When ordered SrZr₀.₅Hf₀.₅O₃ [Amm2] (under an applied pressure of 2 GPa) is calculated with DFT-PBEsol (remark: doubtful), the directionally averaged hole effective mass (harmonic mean) is 1.310 m_e. We ran DFT-PBEsol on Fe7Co [Im-3m] (-1% biaxial strain in the (001) plane) and found that its magnetic moment per atom is 2.2 μB per atom. We ran LDA+U on Pb₃SnTi₂O₉ [P4mm] and found that its computed band gap is 2.0 eV. We ran DFT-PBE on NaBi [P4/mmm] (under an applied pressure of 1.5 GPa) and found that its atomic volume is 28 Å³ per atom. We ran PET-OMat-S (machine-learned potential) on ZrPt₂NiGe₄ [Pm] and found that its atomic volume is 17 Å³ per atom. When a 2D slab of molybdenum disulphide (biaxially strained in plane by +3.6%) is calculated with PET-OMat-S (machine-learned potential), the lowest zone-centre optic mode frequency (negative when imaginary) is 263.1 cm-1. We ran DFT (LDA) on WMoO6 [P4mm] and found that its lowest zone-centre optic mode frequency (negative when imaginary) is -802.6 cm-1. We ran PET-OMat-S (machine-learned potential) on MgGeSi2N4 [I-4] and found that its lowest zone-centre optic mode frequency (negative when imaginary) is 99.87 cm-1. When LiO [P-62m] is calculated with DFT-PBEsol, the theoretical density is 2.365 g cm⁻³, the average distance from each atom to its closest neighbor is 1.765 angstrom, the lattice parameter a is 5.325 angstrom, the unit cell dimension c is 3.935 angstrom and the Li-site bond length averaged over the 6 nearest neighbours is 2.046 angstrom. In experiments on LiO (P63/mmc), the density is 2.31 g/cm³. We ran DFT (LDA) on wurtzite gallium arsenide [P6₃mc] and found that its isotropic shear modulus μ (Hill approximation) is 45.37 GPa, its E_Hill is 112.9 GPa, its elastic stiffness constant C11 is 140.3 GPa, its elastic stiffness constant C12 is 47.39 GPa and its elastic stiffness constant C13 is 30.78 GPa. Experiment gives GaAs (F-43m) a shear modulus of 48.7 GPa and a Young's modulus of 117 GPa. When LaAu [Cmcm] is calculated with DFT (r2SCAN), the average DOS within approximately ±0.2 eV of the Fermi level is 0.667 states/eV per atom, the average Fermi velocity is 4.782 10⁵ m/s and the melting temperature is 1295 K. Experimentally, LaAu (Cmcm) has a melting point of 1598 K. We ran PBE+D3(BJ) on titanium(IV) chloride [P2/c] and found that its atomic volume is 25 Å³ per atom. Measurements on TiCl4 (P21/c) find a volume of 29.62 Å³/atom (150 K, diffraction).